First-principles data

Ti5S2Se6Te2 [P3m1] | rVV10 | lowest zone-centre optic mode frequency (negative when imaginary) 15.43 cm^-1
Zn4WTi [F-43m] | MACE-MPA-0 (machine-learned potential) | mean atomic volume 14.2 Å^3/atom
InAlB2Sb4 [Pmm2] | HSE06 | E_f 0.27 eV per atom
LiO [C2/m], -2.4% uniaxial deformation along [010] | PBEsol | mean atomic volume 8.7 Å^3/atom [measured: unstrained LiO (P63/mmc): volume = 8.37 Å³/atom (diffraction)]
AlGaInAs3 [Cm] | AM05 | calculated minimum direct band gap 0.544 eV
B7NP6 [I-4m2] | PET-OMAD-S (machine-learned potential) | mean atomic volume 10.7 Å^3/atom
Al3GaAsSb3 [P3m1], +2.4% uniaxial deformation along [0001], cell otherwise fixed | r2SCAN | mean nearest-neighbour distance 2.612 angstrom | minimum first-shell distance around Al 2.512 angstrom | longest Al–X distance (X = first-shell neighbor) 2.721 angstrom
In2TeS4 [C2/m], -2.25% biaxial strain in (001), no Poisson relaxation | LDA | calculated minimum direct band gap 1.188 eV
WNbTaC3 [Fmm2] | rev-vdW-DF2 | DOS near EF (about ±0.4 eV) 0.394 states/eV per atom
VSnS4 [R3m] | PBEsol+DMFT | maximum dynamically screened moment of a d shell in the paramagnetic state 0.655 μB | instantaneous d-shell moment (maximum over sites) 1.863 μB | quasiparticle mass enhancement 1.578
Ta2ZrC2 [Immm] | r²SCAN+SOC | DOS near EF (about ±0.2 eV) 0.296 states/eV per atom
Sn2Rh [I4/mcm] | vdW-DF-cx (remark: without LO-TO splitting) | maximum zone-center phonon frequency (no LO-TO splitting) 226 cm^-1
GaZnCo6Ge4 [P6/mmm] | PBEsol | lowest zone-centre optic mode frequency (negative when imaginary) 62.30 cm^-1
Zn3Rh3Ir3VTa2 [Imm2] | r²SCAN+D3(BJ) | mean atomic volume 14.1 Å^3/atom
SnYCd2N [P4/mmm] | vdW-DF3-opt1 (remark: doubtful: it includes the strain energy of another functional's geometry) | E_f -0.36 eV per atom
Nb2SrCa3O9 [P-3m1] | MACE-MPA-0 (machine-learned potential) | mean atomic volume 15.8 Å^3/atom
PdNi2Co [R-3m] | rev-vdW-DF2 (remark: doubtful: it includes the strain energy of another functional's geometry) | E_f 0.06 eV per atom
Ta2TiSi3C6 [P3m1], +2.4% shear strain between [0001] and [11-20] | HSE06 | calculated energy band gap 0.00 eV
chalcopyrite MgSiAs2, +3% biaxial strain in (001), no Poisson relaxation | PBEsol | calculated energy band gap 1.07 eV [measured: unstrained MgSiAs2 (I-42d): band gap = 1.83 eV]
NaIBr6 [R-3] | PBEsol (remark: doubtful) | conduction-band effective mass 2.76 m₀
NbAl [P21/m] | r2SCAN (remark: without LO-TO splitting) | maximum zone-center phonon frequency (no LO-TO splitting) 349 cm^-1
magnetite (Fe3O4) [Fd-3m], +3% uniaxial strain along [001], other dimensions held | HSE06 | DOS near EF (about ±0.4 eV) 0.188 states/eV per atom | spin polarisation near the Fermi level -100 % | largest on-site spin moment 4.022 μB | strain energy 7.299 meV atom⁻¹ | uniaxial stress σ (positive in tension) 7.472 GPa [measured: unstrained Fe3O4 (Fd-3m): ordered moment = 4 μB (powder, for Fe, 298 K, A (tetrahedral) site, room temperature uncertain)]
BiMgRbBr6 [P312], cell parameters taken from CsMgBiBr6 | HSE06 | lowest zone-centre optic mode frequency (negative when imaginary) 31.69 cm^-1
Al5P4As [I-4], external pressure of 1.5 GPa | GFN1-xTB (tight binding) | mean atomic volume 21.0 Å^3/atom